Simulation summary

Formula & Space group & Case & Theory & Theoretical smallest direct gap [eV] & observed \\
\hline
MgSc2SiO6 & R3 & - & HSE & 6.594 & - \\
RbYIn2F6 & R3 & - & GGA-PBEsol & 3.367 & - \\
CdLuAsS & R3m & - & HSE & 2.083 & - \\
half-Heusler TiPtGe & F-43m & +3% biaxial strain in the (110) plane, other dimensions held & GW (G0W0 from PBE) & 1.865 & - \\
Ga3As2Sb & Pmn2_1 & - & HSE & 0.626 & - \\
InAlSTe & Pm & +1% biaxial strain in the (001) plane, other dimensions held & HSE & 1.957 & - \\
w-boron nitride & - & +1.5% shear strain between [11-20] and [1-100] & non-SCC DFTB (tight binding) & 8.679 & BN (hexagonal (h-BN), P63/mmc): smallest direct gap = 6.4 eV (film, 300 K, photocurrent spectroscopy) \\
monoclinic zinc tungstate & - & +2.4% uniaxial strain along [001] & r²SCAN & 3.305 & - \\
CdHgTe2 & P-4m2 & at 8 GPa & r²SCANh & 1.151 & - \\
Sc3InN4 & Pmmm & +2.4% biaxial strain in the (010) plane, other dimensions held & HSE & 1.797 & - \\
In5PAs4 & I-4m2 & - & GW (G0W0 from HSE06) & 0.489 & - \\
BaScSiF & P4/nmm & -1.5% biaxial strain in the (100) plane & evGW0@PBEsol & 1.815 & - \\
1T-hafnium disulfide & P-3m1 & +3.6% uniaxial strain along [1-100], other dimensions held & HSE06+D3(BJ) & 2.614 & - \\
Cu2SnCl6 & R-3 & - & revPBE0 & 3.062 & - \\
wurtzite beryllium sulfide & - & - & QSGW & 7.191 & - \\
LiSc2TaO6 & R3 & - & GGA-PBEsol & 4.280 & - \\
SnN3Cl & P2_1/m & - & PBE0 & 3.814 & - \\
HfSn2Se6 & C2/m & on the lattice of TiSn2Se6 & HSE12 & 1.469 & - \\
Ge5SSeTe3 & Cm & +2% biaxial strain in the (001) plane & r²SCAN & 0.911 & - \\
GeN2 & Pa-3 & on the lattice of SiN2 & DD-r²SCANH & 6.943 & - \\
CsInO2 & R-3m & - & evGW0@PBEsol & 3.506 & - \\
Zn2PbSeS3 & Cm & - & GW (G0W0 from PBEsol) & 1.326 & - \\
H2InI5 & P1 & - & M11 & 7.871 & - \\
Sr2CaSe3 & P-3m1 & on the lattice of Sr2CaS3 & WC & 2.502 & - \\